Compound  Space group  System  experiment  Theory  Remark  Result
Mo2SSe2Te  #156  tellurium-site antimony (Sb_Te), 1 out of 4  -  optB86b-vdW  doubtful: it includes the strain energy of another functional's geometry  energy of substitution 0.85 eV
WMoS4  -  neutral molybdenum-site vacancy (V_Mo) in a sheet, pure-element reservoirs, 36-atom supercell  -  GGA-PBE  -  formation energy E_f 6.84 eV
Ga6P3Sb2As  #1  neutral antimony-site vacancy (V_Sb), pure-element reservoirs, 48-atom supercell  -  MACE-MPA-0 (machine-learned potential)  -  formation energy E_f 1.65 eV
In  -  (111) film, about 10 Å thick, with Mg for the outermost In  -  DFT-LDA  -  calculated band gap E_g 0.00 eV
CdI2-type hafnium disulfide  -  sheet, 2-layer-thick film  -  PBE+D3(BJ)  -  electron affinity 5.19 eV
MgZnF4  #65  neutral magnesium-site vacancy (V_Mg), -2% equibiaxial strain parallel to (001) ({001} of the underlying tetragonal lattice), 24-atom simulation cell, pure elements as reservoirs  -  PET-OMat-S (machine-learned potential)  -  formation energy E_f 11.60 eV
KNi2Se2  #139  neutral nickel-site vacancy (V_Ni), 25 atoms/cell  -  r²SCAN  -  average nearest-neighbor outward relaxation at the defect site 0.032 Å; maximum host-atom displacement 0.066 Å
monoclinic HfO2  P21/c  (010) surface, 5.2 Å film  -  optB88-vdW  doubtful: it includes the strain energy of another functional's geometry  γ_surf 2.86 J/m^2
arsenic triselenide  #12  -  volume = 23.13 Å³/atom (diffraction)  PET-OMAD-S+D3(BJ) (machine-learned potential)  -  volume per atom 21.3 A^3/atom
ScInN2  #10  -  -  PET-MAD-S 1.6 (machine-learned potential)  -  bulk modulus B_0 193 GPa
(110) chalcopyrite copper indium sulfide surface  -  slab thickness = 3.9 Å  CuInS2 (I-42d): ionisation energy = 5.05 eV  GGA-PBE  -  ionization energy 5.39 eV
Pd2SiGe  #26  -  -  r²SCAN  -  density of states within about 0.4 eV of the Fermi energy 0.249 states/eV per atom
1T-platinum ditelluride  -  tellurium-site antimony (Sb_Te), Sb doping level: 5.56%  -  PBE+D3(BJ)  -  density of states within about 0.4 eV of the Fermi energy 0.360 states/eV per atom
(110) ZrGeSi surface  #22  slab thickness = 4.4 Å  -  GGA-PBE  doubtful: it includes the strain energy of another functional's geometry  γ_surf 1.38 J/m^2
pyrite-type zinc diselenide  #205  -  -  PBE0@PBE  -  calculated band gap E_g 2.37 eV
Ca3Au  Pnma  -  -  DFT-LDA  doubtful: it includes the strain energy of another functional's geometry  formation enthalpy -0.49 eV atom⁻¹